According to revPBE, the (0001) surface of hcp Gd (space group P63/mmc) (5.8 Å thick film) has a net spin moment of 8.15 μ_B/atom.

According to DFT-HSE06, Pb4TeSe3 (space group Pm-3m) (remark: doubtful: it includes the strain energy of another functional's geometry) has a ΔH_mix relative to PbTe (Fm-3m) and PbSe (Fm-3m) of 26.19 meV/atom.

At the PBE0@PBE level, a V(N)^{0} center (next to 2 B) in AlB2N3 (space group Cm) (calculated in a cell of 30 atoms) (remark: doubtful) shows a theoretical maximum gap around the Fermi energy of 2.207 eV.

At the DFT (LDA) level, a V(S)^{0} center (site 3 of 3) in TaMoS3Se (space group P3m1) (calculated in a cell of 24 atoms) shows a density of states within about 0.4 eV of the Fermi energy of 0.238 states/eV per atom.

At the r2SCAN+rVV10 level, a two-dimensional structure of CrSiTe3 (space group R-3) (1L) shows a cleaving energy of 0.28 J m-2.

According to revPBE, the (100) surface of Cu2NCl (space group C2) (9.5 Å thick film) has an ionization energy of 5.60 eV.

According to DFT-PBEsol, the (100) surface of γ-AlH3 (8.1 Å thick film) has a conduction band minimum below the vacuum level of 2.99 eV.

At the PBE+D3(BJ) level, Sb substituting for S (site 1 of 3) in Zr2S3Se (space group P3m1) (1 in 12) shows a substitution energy E_sub of 2.99 eV.

At the DFT-PBEsol level, the (010) surface of SrCl2 (space group Pnnm) (10.0 Å thick film) shows an avg. NN distance rNN of 2.823 Å, a slab thickness d between the centres of the outermost atoms of 8.957 Å and a shortest interatomic distance of 2.790 Å.

According to MACE-MPA-0 (machine-learned potential), the (010) surface of Ga3AlAs3Sb (space group Cm) (6.1 Å film) has a surface energy γ of 0.53 J m-2.

According to DFT-PBE, hexagonal TiB2 has a ρ × λ parallel to the c axis of 26.85 10⁻¹⁶ Ω m².

According to DFT-PBE, ZrGaH3 (space group C2/c) has a density of states within about 0.4 eV of the Fermi energy of 0.206 states/eV per atom.

According to PBE+D3, a two-dimensional structure of GaS has a conduction band minimum below the vacuum level of 3.79 eV.

According to PET-OMat-S (machine-learned potential), Sc5InN6 (space group C2/m) has a minimum optical phonon frequency ω_min at the Γ point (imaginary modes negative) of 121.2 1/cm.

Experiment gives the (111) surface of Cu2O (Pn-3m) an ionisation energy of 5.78 eV ((111) face, 90 K, 6 eV laser photoemission). At the DFT-PBEsol level, the (111) surface of cuprite Cu2O (12.2 Å thick film) shows an ionization energy of 4.82 eV.

In the lab, bulk LiBiO3 (Pccn) shows an optical gap of 1.63 eV (diffuse reflectance). At the DFT-PBE level, the (11-20) surface of LiBiO3 (space group R-3c) (8.2 Å film) shows a theoretical bandgap energy of 0.17 eV.

At the PW91 level, Be4HfTi3Si4 (space group P2/m) shows a density of states within about 0.4 eV of the Fermi energy of 0.277 states/eV per atom.

At the DFT (LDA) level, a sheet of W2NbReS8 shows a conduction band minimum below the vacuum level of 4.30 eV.

According to DFT-PBE, the (100) surface of Ga3Al2As3Sb2 (space group I-4m2) (4.2 Å thick film) has an avg. NN distance rNN of 2.484 Å, a slab thickness d between the centres of the outermost atoms of 3.213 Å and a shortest interatomic distance of 2.408 Å.

In experiments on NaBeAs (P63/mmc), the volume is 18.85 Å³/atom (diffraction). At the PET-OMAD-S (machine-learned potential) level, NaBeAs (space group P63/mmc) shows a volume per atom of 18.6 Å3/atom.

At the DFT-r2SCAN level, the (001) surface of Ru3Co (space group C2/m) (9.1 Å thick film) (remark: doubtful: it includes the strain energy of another functional's geometry) shows a surface energy γ of 2.77 J m-2.

At the MACE-MPA-0 (machine-learned potential) level, InGaAl2PAs3 (space group Amm2) shows a volume per atom of 24.2 Å3/atom.

According to DFT-PBE, the (11-20) surface of MgZnSe2 (space group P3m1) (4.1 Å film) has a surface energy γ of 0.28 J m-2.

Experimentally, PbO (P4/nmm) has a smallest direct gap of 2.84 eV (300 K, optical absorption). According to HSE06@PBE, PbO (space group P4/nmm) has a theoretical minimum vertical band gap of 3.302 eV.

At the DFT-PBE level, a neutral Hf vacancy (site 1 of 2) in Hf2GeSiO8 (space group I-4) (24-atom cell) shows a highest spin magnetic moment among all atomic sites of 0.464 Bohr magnetons.

According to DFT-PBE, the (11-20) surface of AlBAs2 (space group R3m) (3.7 Å thick film) has a conduction band minimum below the vacuum level of 4.00 eV.

According to DFT-r2SCAN, a neutral C-on-Si antisite (site 1 of 2) in NbSi2C3 (space group P3m1) (24-atom cell) has a density of states within about 0.4 eV of the Fermi energy of 0.253 states/eV per atom.

At the DFT (LDA) level, a neutral Hf vacancy in HfTiNbN3 (space group Imm2) (30-atom cell) shows a density of states within about 0.4 eV of the Fermi energy of 0.354 states/eV per atom.

According to DFT-PBEsol, the (110) surface of WGeSi (space group I4mm) (4.6 Å thick film) has a surface energy γ of 2.16 J m-2.

At the PBE+D3(BJ) level, a Si(In) center (site 1 of 2) in CuIn2Te4 (space group I-4) (substitution level 1/10) (remark: doubtful) shows a density of states within about 0.4 eV of the Fermi energy of 0.389 states/eV per atom.

Experimentally, PtSi (Pnma) has a = 5.577, b = 3.587, c = 5.916 Å (diffraction, on the paper's own axes) and a density of 12.4 g/cm³ (orthorhombic, 298 K). According to DFT-PBE, orthorhombic PtSi (space group Pnma) has a unit cell dimension a of 5.660 Å, a b lattice parameter of 3.635 Å, a unit-cell parameter c of 5.995 Å, a calculated density of 12.02 g cm⁻³, an avg. NN distance rNN of 2.442 Å and a shortest interatomic distance of 2.442 Å.

According to DFT-PBE, Al8P4SbAs3 (space group R3m) has an average electron effective mass of 0.28 m_0.